Calculated properties

Q: What does DFT-PBEsol give for CoIrSnV (F-43m)?
A: The crystallographic density Dx is 12.12 g/cm^3, the avg. NN distance rNN is 2.656 Å, the lattice parameter a is 6.133 Å and the average of the 8 shortest interatomic distances from the V site is 2.656 Å.

Q: What does DFT-r2SCAN give for AsHRb2Si (P2_1/m)?
A: The crystallographic density Dx is 3.295 g/cm^3, the avg. NN distance rNN is 2.244 Å, the lattice parameter a is 6.637 Å, the unit cell dimension b is 3.891 Å, the c is 10.93 Å and the lattice angle β of the conventional cell is 101.0 degrees.

Q: What does HSE06+D3 give for C2F6Se (P2_1/m)?
A: The crystallographic density Dx is 2.671 g/cm^3, the avg. NN distance rNN is 1.482 Å, the lattice angle β of the conventional cell is 99.68 degrees, the shortest C–neighbor distance in the first coordination shell is 1.336 Å and the d_max from C to its first coordination shell is 1.484 Å.

Task: estimate the DFT-r2SCAN result for Pd4Zn5 (I4/mmm).
Answer: crystallographic density Dx 9.708 g/cm^3, avg. NN distance rNN 2.681 Å, lattice parameter a 8.298 Å, c 3.739 Å and average of the 12 shortest interatomic distances from the Pd site 2.717 Å

Task: estimate the DFT-PBEsol result for CdO7SnZn5 (R3m).
Answer: crystallographic density Dx 6.060 g/cm^3, avg. NN distance rNN 2.030 Å, lattice parameter a 3.281 Å, c 59.08 Å and average of the 4 shortest interatomic distances from the Sn site 2.265 Å

Task: estimate the DFT-HSE06 result for AgAuBr6Na8 (Immm).
Answer: crystallographic density Dx 3.633 g/cm^3, avg. NN distance rNN 2.997 Å, lattice parameter a 8.474 Å, unit cell dimension b 8.604 Å, c 12.14 Å and average of the 6 shortest interatomic distances from the Na site 3.025 Å

Q: What does DFT-r2SCAN give for AlW4 (I4/m)?
A: The crystallographic density Dx is 16.18 g/cm^3, the avg. NN distance rNN is 2.686 Å, the lattice parameter a is 7.015 Å, the c is 3.180 Å and the average of the 8 shortest interatomic distances from the Al site is 2.778 Å.

Q: What does DFT-PBEsol give for Rb2PtF6 (P-3m1)?
A: The crystallographic density Dx is 5.447 g/cm^3, the avg. NN distance rNN is 2.178 Å, the lattice parameter a is 5.940 Å, the c is 4.788 Å and the average of the 12 shortest interatomic distances from the Rb site is 2.987 Å.
Experiment gives Rb2PtF6 (P-3m1) a = 5.954, c = 4.805 Å (298 K, powder X-ray diffraction).

Task: estimate the DFT-PBEsol result for Cl6PuRb2 (P-3m1).
Answer: crystallographic density Dx 3.909 g/cm^3, avg. NN distance rNN 2.785 Å, lattice parameter a 7.234 Å, c 5.883 Å and average of the 12 shortest interatomic distances from the Rb site 3.598 Å

Q: What does HSE06+D3 give for AuS2Cl (C2221)?
A: The crystallographic density Dx is 4.877 g/cm^3, the avg. NN distance rNN is 2.156 Å, the lattice parameter a is 8.215 Å, the unit cell dimension b is 10.95 Å, the c is 4.489 Å and the average of the 2 shortest interatomic distances from the Cl site is 2.467 Å.

Q: What does DFT-HSE06 give for BiCa2SbSeSr2 (I4mm)?
A: The crystallographic density Dx is 4.460 g/cm^3, the avg. NN distance rNN is 2.980 Å, the lattice parameter a is 5.342 Å, the c is 17.36 Å and the mean distance between the Sr site and its first-shell neighbors is 3.743 Å.

Task: estimate the DFT-r2SCAN result for Pt6Ti5W (Cmmm).
Answer: crystallographic density Dx 14.47 g/cm^3, avg. NN distance rNN 2.748 Å, lattice parameter a 3.942 Å, unit cell dimension b 11.79 Å, c 7.866 Å and average of the 8 shortest interatomic distances from the Pt site 2.774 Å